First-principles data

With r²SCAN, we obtain for NbWC2 (niobium tungsten carbide) (P-6m2) a lattice constant a of 3.116 Å and a lattice constant c of 10.47 Å.
With HSE06@PBE, we obtain for a tetragonal thallium indium ditelluride(101) slab (10.9-Å-thick slab) an electron affinity of 3.81 eV.
With LDA, we obtain for a zinc blende ZnSe(110) slab (F-43m) (10.1-Å-thick slab) an ionization potential of 5.91 eV. In the lab, it shows an ionisation energy of 6.82 eV ((110) face).
With HSEsol, we obtain for a (001) slab of low cristobalite (silica) (7.1-Å-thick slab) an electron affinity of 4.15 eV. In the lab, SiO2 (amorphous) shows an electron affinity of 0.9 eV (300 K, approximate).